DFT results

Task: estimate the HSE06@PBE result for tetragonal BiOI.
Answer: theoretical band gap 2.34 eV
Experiment gives it a band gap of 1.78 eV (p-type).

Task: estimate the HSE06@PBE result for 8H-ZnS (space group P63mc) (+1.2% equibiaxial strain in (0001)).
Answer: theoretical band gap 3.19 eV
As measured, unstrained ZnS (8H, P63mc) has a band gap of 3.83 eV.

Task: estimate the HSE06@PBE result for KCO2 (space group C2/m).
Answer: theoretical band gap 5.26 eV

Task: estimate the RPBE result for antiperovskite Fe3NiN (at 6 GPa).
Answer: theoretical band gap 0.00 eV

Task: estimate the WC result for LiAlS2 (space group P3m1) (+3% biaxial strain in the (0001) plane, other dimensions held).
Answer: theoretical band gap 1.20 eV

Q: What does PBE0 give for Al3As2Sb (space group Imm2)?
A: The theoretical band gap is 2.47 eV.

Task: estimate the WC result for Cu2AuSn (space group F-43m).
Answer: theoretical band gap 0.00 eV

Task: estimate the PBEsol0 result for TiO2 (space group P3121).
Answer: theoretical band gap 5.78 eV
In experiments on TiO2 (TiO2(B)), the band gap is 3.0 eV (n-type).

Task: estimate the GW (G₀W₀@PBE) result for 2H-MoTe2 (space group P63/mmc) (at 1 GPa).
Answer: theoretical band gap 0.93 eV
Experimentally, MoTe2 (2H, P63/mmc) at ambient pressure has a band gap of 1.0 eV.

Task: estimate the r²SCAN+D4 result for GaB2N2P (space group P3m1).
Answer: theoretical band gap 0.00 eV

Q: What does PBE give for InLiS (space group P4/mmm)?
A: The theoretical band gap is 0.00 eV.

Q: What does HSE06 give for w-BN (space group P63mc)?
A: The theoretical band gap is 6.73 eV.
When BN (phase not stated) is measured, the band gap is 6.0 eV (indirect).

Task: estimate the PBEsol result for Na3Zr3In2C2 (space group P-4m2).
Answer: theoretical band gap 0.00 eV

Q: What does PBE0@PBE give for Ga5Al3N8 (space group Cm) (+1.5% uniaxial strain along [001])?
A: The theoretical band gap is 4.55 eV.

Q: What does PBEsol give for CaGe3Se2S2 (space group P4/mmm)?
A: The theoretical band gap is 0.00 eV.

Task: estimate the HSE06 result for Si (at 8 GPa).
Answer: theoretical band gap 1.03 eV
Experiment gives Si (diamond cubic, Fd-3m) at ambient pressure a band gap of 1.12 eV (300 K, absorptance spectroscopy with Tauc analysis).

Task: estimate the PBE result for LuLaIr6B4 (space group P6/mmm) (uniaxial strain ε = +3% along [0001]).
Answer: theoretical band gap 0.00 eV

Task: estimate the PBEsol result for PdPt3SiGe3 (space group Pm) (ε_biax = -1.5% in the (001) plane, all other strains zero).
Answer: theoretical band gap 0.00 eV

Task: estimate the LDA result for Sn4Si4C5Ge3 (space group P3m1) (ε_biax = +2.4% in the (0001) plane, all other strains zero).
Answer: theoretical band gap 0.00 eV

Task: estimate the LAK result for Sr3Si2As4 (space group C2/c).
Answer: theoretical band gap 1.45 eV

Q: What does PBEsol give for Zr3TiO8 (space group I-42m) (+2% biaxial strain in the (110) plane, other dimensions held)?
A: The theoretical band gap is 3.33 eV.

Task: estimate the HSEsol result for MoW2S9 (space group Cmmm).
Answer: theoretical band gap 0.00 eV

Task: estimate the LDA result for ZrCo6Ge3Si3 (space group P-6m2) (+1.6% uniaxial strain along [1-100]).
Answer: theoretical band gap 0.00 eV

Task: estimate the GW (G₀W₀@PBEsol) result for KLaHf2O6 (space group Amm2).
Answer: theoretical band gap 5.59 eV